Calculations on CsCd2ScTe4 (cesium cadmium scandium telluride) in P3m1 with DFT-HSE06 yield a computed band-gap energy of 1.82 eV. Calculations on NaMgFeF6 in R3 with r²SCAN+U yield a computed band-gap energy of 4.11 eV. Calculations on RbS5SbY2 in P2_1/c with DFT-HSE06 yield a computed band-gap energy of 2.39 eV. Calculations on B4C3 in I-43d with DFT-r2SCAN yield a computed band-gap energy of 0.67 eV. When O3SnZn (R3c) is measured, the band gap is 3.4 eV. Calculations on LiNbO3-type O3SnZn with DFT-HSE06 yield a computed band-gap energy of 3.15 eV. With DFT-PBEsol, we obtain for Cl6S2Zr3 in P-3m1 a computed band-gap energy of 0.00 eV. Calculations on Ba2Be3O5 (barium beryllium oxide) in P-42_1m with DFT-r2SCAN yield a computed band-gap energy of 3.64 eV. With HSEsol, we obtain for Sr2SiSe4 in P21 a computed band-gap energy of 3.34 eV. Calculations on BrCsO3 in R3m with DFT-r2SCAN yield a computed band-gap energy of 4.59 eV. With DFT-HSE06, we obtain for LiRaSF in P4/nmm a computed band-gap energy of 4.73 eV. Calculations on TiFeSb in P4/nmm with r²SCAN+rVV10 yield a computed band-gap energy of 0.00 eV. With DFT-HSE06, we obtain for BaC2F2O6Pb2 in R-3m a computed band-gap energy of 5.43 eV. Calculations on RaPbF4 in P4/nmm with DFT-HSE06 yield a computed band-gap energy of 5.26 eV. Calculations on BeCO3 in P3_121 with an optimally tuned hybrid yield a computed band-gap energy of 10.31 eV. Experiment gives KBiS2 (R-3m) an optical gap of 1.55 eV (at room temperature, by diffuse reflectance, on a powder). With DFT-HSE06, we obtain for KBiS2 in R-3m a computed band-gap energy of 2.11 eV. Calculations on BNb2P in P6_3/mmc with DFT-r2SCAN yield a computed band-gap energy of 0.00 eV.